Simulation summary

* LaScGa2 in P4/mmm, +1% uniaxial strain along [001]: PET-MAD-S 1.6 (machine-learned potential) volume 22.4 Å³/atom
* Pb3CdSe4 in C2/m, -2.25% biaxial strain in the (010) plane: SevenNet-0 (machine-learned potential) volume 27.8 Å³/atom
* Mg₂Sb₂Sr in No. 164: PET-OMat-S+D3(BJ) (machine-learned potential) volume 29.4 Å³/atom; vs observed: volume = 29.96 Å³/atom (diffraction)
* Mg₃Te₅Zn₂ in No. 119, [001] axis strained uniaxially by +1.5%: mBEEF volume 31.9 Å³/atom
* GaSiTi in No. 63, ε_biax = -2.4% in the (001) plane: r2SCAN volume 14.4 Å³/atom
* fluorite-type Cl₂Sr: r2SCAN volume 28.5 Å³/atom; vs observed: volume = 28.23 Å³/atom (diffraction)
* BC8 Si, ε_biax = -0.5% in the (111) plane: vdW-DF2 volume 20.1 Å³/atom; vs observed: unstrained Si (Ia-3): volume = 18.26 Å³/atom (diffraction)
* IrZn₂ in No. 189: r2SCAN volume 14.3 Å³/atom